Calculations on 1 µm of In2AsP, doped to 1e15 cm⁻³ with VASP (mBJ) yield a breakdown voltage V_B of 38.1 V, a log10(J_tunnel) at V_BR of -6.21 A/cm², a drift velocity of electrons at the breakdown electric field of 0.461 10⁷ cm/s and a field at which the hole impact ionization coefficient reaches 10⁴ cm⁻¹ of 0.359 MV/cm.

With r²SCAN, we obtain for Zn4P6N12S in I-43m an enthalpy of formation of -0.69 eV/atom.

When CuAu (P4/mmm) is measured, the formation enthalpy is -18 kJ/mol (at 320 K, by liquid tin solution calorimetry). With r²SCAN, we obtain for L10 CuAu in P4/mmm (no spin) an enthalpy of formation of -0.06 eV/atom.

Calculations on Ta2AsSe2 in R3m with r2SCAN+rVV10 yield a ρ of 9.89 g/cc, a cohesive energy of the solid of 5.86 eV/atom and a total DOS at the Fermi energy of 0.38 per eV per atom.

With VASP (PBEsol with hybrid band edges), we obtain for a crystal of InP with zinc doping of 10^16.5 per cm³, thermally annealed at 475 °C following 475 °C growth at anion share 0.33 under hydrogen at 10^−1 bar a log10 of the p-type carrier density in 1/cm³ of 16.48, a thermal ionisation energy of the acceptor of 0.0341 eV, a base-10 logarithm of the compensating charge per cubic centimeter of 14.7 and a μ − μ_sat of -0.205 eV.

Calculations on NaYO2 in C2/c with HSE06 yield a computed E_g^dir of 5.97 eV.

Calculations on LiBe3AlO5 in P3m1 with r²SCAN yield a magnetic moment of 0.00 μB per atom.

Calculations on LaRhGe in P4/nmm with r²SCAN yield an atomic volume of 22.0 Å3/atom.

Calculations on ScZrF₇ (scandium zirconium fluoride) in Cmmm with r²SCAN yield a ρ of 3.56 g/cc and a cohesive energy of the solid of 5.86 eV/atom.

With PBEsol, we obtain for the cation-first AlSb/GaSb interface with GaSb under +1% strain a magnitude of the barrier-layer strain ε_b of 0.246 %.

With VASP (LDA), we obtain for Ce-activated {Ca₉Y₃}[Al₈](Si₉Al₃)O₄₈ a host lattice parameter of 11.786 Å and an emission transition energy of 2.459 eV.

With r²SCAN, we obtain for BaNi4In in F-43m an atomic volume of 16.0 Å3/atom.

In experiments on LaPd3 (Pm-3m), the volume is 18.89 Å³/atom (diffraction). With BEEF-vdW, we obtain for L12 LaPd₃ in Pm3̄m an atomic volume of 19.5 Å3/atom.

Calculations on As/F/Sb-terminated Ge(111) surface (1/3 coverage each) at a strain of +3% with PBEsol yield an energy of grafting of -0.255 eV per site.

With r²SCAN, we obtain for the (010) surface of TlNbO₄ (thallium niobium oxide) in P2/c an electron affinity (EA) from the exchange-correlation functional used for the slab of 4.47 eV and an E_vac − E_VBM (slab's XC functional) of 7.09 eV.

With vdW-DF-cx, we obtain for calcite-type InBO₃ a magnetic moment of 0.00 μB per atom.

With PBEsol barriers and modes in the five-frequency model, we obtain for Ta dissolved in Cu at 600°C under −1.5 GPa (remark: positive pressure is hydrostatic tension) a log₁₀ D_solute (cm²/s) of -13.75.

With r²SCAN, we obtain for intermetallic RaRh₂ in P4₃32 an atomic volume of 26.0 Å3/atom.

Calculations on Y3IrPt2Sn3 in P-62m with r²SCAN yield a computed bandgap of 0.00 eV.

Calculations on Ba₂ZnGe₂OS₆ in P4̄2₁m with r2SCAN+U, scaled to measurement yield a r²SCAN+U emission energy E_em of Mn²⁺ of 1.97 eV.

With r²SCAN, we obtain for SiO2: α-quartz with 2 H added, structure 051ce7 an E − E_start of -3.06 eV.

Calculations on TlBiO₂ (thallium bismuth oxide) in P2/c with r2SCAN+rVV10 yield a ρ of 9.27 g/cc, an energy relative to the most stable decomposition products of 25 meV per atom and a cohesive energy of the solid of 3.73 eV/atom.

Calculations on fourfold vacancy beside Mg in HfO2 at Δμ(O) = −3 eV with our DFT code (r2SCAN, Freysoldt) yield a first-electron trap depth of 1.45 eV and a structural relaxation energy associated with the first electron of 1.10 eV.

With our DFT code (PBEsol), we obtain for MgO: MgO with 1 C, 1 O and 3 H added, and 1 Mg removed, in charge state +1, structure 0f4af7 an E − E_start of 0.02 eV.

Calculations on a Be₄P₆N₁₂Te(110) slab in I4̄3m with r²SCAN (remark: may be polar) yield an E_surf of 1.95 J/m^2.

With r²SCAN, we obtain for an intermetallic MoAl₁₂(310) slab in Im3̄ an E_surf of 1.26 J/m^2.

With our DFT code (PBEsol), we obtain for SiC: 4H-SiC with 2 Al, 1 C and 1 N added, and 2 Si removed, in charge state −2, structure 201c88 an E − E_start of -0.80 eV.

Calculations on Li11Ta3O12F2 in C2/m with r2SCAN+rVV10 yield an enthalpy of formation of -2.79 eV/atom.

Calculations on the (110) surface of EuIrP in P213 with r²SCAN yield an energy of dissociatively adsorbed CH₄ with adjacent fragments, using the r²SCAN functional of -0.28 eV and a ΔE_ads of undissociated CH₄ at the r²SCAN level of -0.20 eV.

With our DFT code (PBEsol), we obtain for Si: silicon with 1 As added and 3 Si removed, in charge state −1, structure 2e1715 an E − E_start of -0.75 eV.

Calculations on CsNaTiO₃ (cesium sodium titanium oxide) in Cmcm with r²SCAN yield an enthalpy of formation of -2.64 eV/atom.

With r²SCAN, we obtain for HfRhPd2 in P4/mmm a magnetic moment of 0.00 μB per atom.